Calculated properties

* Sr3Cd (Fm-3m): DFT (PBE) E_f -0.02 eV/atom
* tetragonal CsKAgInCl6 (P4/nmm): PET-OMat-S (machine-learned potential) E_f -1.49 eV/atom
* rock-salt GeSe (Fm-3m): MACE-MPA-0 (machine-learned potential) (remark: doubtful: it includes the strain energy of another functional's geometry) E_f -0.22 eV/atom; vs expt.: GeSe (Pnma): formation enthalpy -0.261 eV/atom (298.15 K, fluorine combustion calorimetry)
* PtMoS2Te2 (P-6m2): DFT-LDA E_f -0.12 eV/atom
* trigonal Zr8Al2C3N3 (P-3m1): DFT (PBEsol) E_f -1.33 eV/atom
* Cd3Zn3STe5 (P3m1): r2SCAN meta-GGA E_f -0.57 eV/atom
* orthorhombic GdPdCd4 (Cmcm): PBE+U E_f -0.33 eV/atom
* orthorhombic indium monoselenide (Pnma): DFT (PBEsol) E_f -0.36 eV/atom; vs expt.: InSe (R3m): formation enthalpy -118 kJ/mol, or -0.6114 eV/atom (powder, 298 K, standard enthalpy from Barin's thermochemical tables)
* YInN2 (C2/m), C2/m order: DFT (PBEsol) E_f -0.86 eV/atom
* tetragonal Sr3CuFe2O6 (P4/mmm): vdW-DF2 (remark: doubtful: it includes the strain energy of another functional's geometry) E_f -2.20 eV/atom
* SnSi3O8 (Fmm2): DFT (PBE) (remark: doubtful: it includes the strain energy of another functional's geometry) E_f -2.25 eV/atom
* PtCo3Si4 (Amm2): DFT (PBEsol) E_f -0.54 eV/atom
* orthorhombic K2AgVS4 (Fddd): PET-MAD-S 1.6 (machine-learned potential) E_f -1.15 eV/atom
* zinc-blende tin carbide: MACE-MPA-0 (machine-learned potential) E_f 0.73 eV/atom
* monoclinic YScInN3 (C2/m): DFT (PBE) E_f -1.07 eV/atom
* orthorhombic CoPtF4 (Cmmm): DFT (PBE) (remark: doubtful: the run may have ended in a false, metastable or unconverged electronic or spin state) E_f -1.14 eV/atom
* monoclinic Bi2RuAlO6 (C2/m): SCAN (remark: doubtful: it includes the strain energy of another functional's geometry) E_f -1.54 eV/atom
* trigonal MgGa2H8 (P-3m1): PET-OMat-S (machine-learned potential) (remark: doubtful: it includes the strain energy of another functional's geometry) E_f 0.01 eV/atom
* ZnCd2S2Se (P3m1): PET-OMat-S (machine-learned potential) E_f -0.67 eV/atom
* monoclinic InSbSeTe2 (Cm): optB88-vdW (remark: doubtful: it includes the strain energy of another functional's geometry) E_f -0.22 eV/atom
* rock-salt AgBr (Fm-3m), started as P21/m: DFT (PBEsol) E_f -0.38 eV/atom; vs expt.: formation enthalpy -99.5 kJ/mol (cubic, 293 K)
* SrZrNi10 (P6/mmm): DFT (PBE) E_f -0.13 eV/atom
* monoclinic PtNi6 (C2/m), FM ordering: r2SCAN meta-GGA (remark: doubtful: it includes the strain energy of another functional's geometry) E_f 0.00 eV/atom
* trigonal PbSi2C2Sn (P3m1): DFT (PBEsol) E_f 0.46 eV/atom